First-principles data

ThOI₂ (R3m, #160), two-dimensional crystal, 1 ML by rVV10 → calculated band-gap energy 1.57 eV
PtIr₂, (010)-oriented slab, ≈12 Å thick, Ir → Rh substitution at the outermost Ir sites by hybrid DFT (HSE06) → calculated band-gap energy 0.00 eV
MgCaSb₂ (Pmmn, #59) by HISS (remark: doubtful: the k-points may have missed a band edge, or a crossing of bands) → calculated band-gap energy 0.17 eV
AuTa₄C₂As (P-6m2, #187) by hybrid DFT (HSE06) → calculated band-gap energy 0.00 eV
TiGeO₄ (Cmmm, #65) by DD-r²SCANH → calculated band-gap energy 3.29 eV
SnPb5S3Te2Se (Cm) by M11 → calculated band-gap energy 5.57 eV
P₂S₃ (diphosphorus trisulfide) (Pmn2₁, #31), two-dimensional crystal, 2 monolayers by HSE06+D3 → calculated band-gap energy 3.47 eV
Cd₂MgSe₃ (P-3m1, #164), (10-10) facet, 3.4 Å thin film by hybrid DFT (HSE06) → calculated band-gap energy 1.59 eV
BiNiTe (P3m1, #156), (11-20) facet, 12.0 Å thin film by DFT (r2SCAN) → calculated band-gap energy 0.00 eV
ScAsS₄ (I-4, #82) by MVS → calculated band-gap energy 1.82 eV
NiRhLaP₂ (P4/nmm, #129), (100) facet, 12.2 Å thin film by r²SCAN+rVV10 → calculated band-gap energy 0.00 eV
BiCoO₃ (bismuth cobaltate) (Pnma, #62), (100) facet, 10.9 Å thin film by DFT (PBEsol) (remark: doubtful: the gap is so narrow that the bands may be crossed or inverted) → calculated band-gap energy 0.02 eV; vs lab value: bulk BiCoO3 (tetragonal perovskite, P4mm): band gap 1.7 eV (powder, soft X-ray emission and absorption)
SrBeSbH (P3m1), (11-20) surface, 8.4 Å film by HISS+SOC → calculated band-gap energy 1.92 eV
MoTa₃, (100)-oriented slab, around 9 Å thick, {110} surface in the parent cubic setting by hybrid DFT (HSE06) → calculated band-gap energy 0.00 eV
CsHSe (P2₁/m, #11), (100) facet, 9.5 Å thin film by N12-SX → calculated band-gap energy 3.42 eV
BaSrZr2O6 (Imm2) by hybrid DFT (HSE06) → calculated band-gap energy 5.05 eV
Cs4CdHgTe4 (I222) by hybrid DFT (HSE06) → calculated band-gap energy 2.41 eV
Ca2PtAu (P4/mmm), (110) surface, 12.4 Å film by hybrid DFT (HSE06) → calculated band-gap energy 0.00 eV
CoZrSi (Pnma, #62), (001) facet, 10.6 Å thin film by hybrid DFT (HSE06) → calculated band-gap energy 0.00 eV
Ca₅As₄P₄ (C2/m, #12), (010) facet, 6.0 Å thin film by HISS → calculated band-gap energy 1.96 eV
ordered PbSe₀.₄Te₀.₆ (I4/mmm, #139), (100) facet, 6.7 Å thin film by hybrid DFT (HSE06) → calculated band-gap energy 0.00 eV
Ir₈Fe₃ (C2/m, #12) by hybrid DFT (HSE06) → calculated band-gap energy 0.00 eV
L12 Pt3Ag (Pm-3m), (311) surface, 7.1 Å film by HSEsol → calculated band-gap energy 0.00 eV
PtSbTe (P2₁3, #198), (001) facet, 13.1 Å thin film by hybrid DFT (HSE06) → calculated band-gap energy 0.00 eV
VNb₃N₄ (P3m1, #156), (11-20) facet, 4.7 Å thin film by DFT (r2SCAN) (remark: doubtful: the gap is so narrow that the bands may be crossed or inverted) → calculated band-gap energy 0.04 eV
Fe₂ErSi₂ (I4/mmm, #139) by HISS → calculated band-gap energy 0.00 eV
GdVO₄ (gadolinium orthovanadate), (100)-oriented slab, approximately 7 Å thick by HISS → calculated band-gap energy 5.32 eV
USbAsO₆ (Cm, #8), two-dimensional crystal, 2 monolayers by r²SCAN+D3(BJ)-ATM → calculated band-gap energy 1.41 eV
cubic lithium iodide, (110) facet, 6.3 Å thin film by DFT (r2SCAN) → calculated band-gap energy 3.90 eV; vs lab value: bulk LiI (Fm-3m): band gap 5.9 eV
MnNiSTe (R3m) by DFT (LDA) → calculated band-gap energy 0.00 eV
Ga2PSb (C2/m) by hybrid DFT (HSE06) → calculated band-gap energy 0.00 eV
ZrTi5 (P-62m), (10-10) surface, 13.3 Å film by BEEF-vdW → calculated band-gap energy 0.00 eV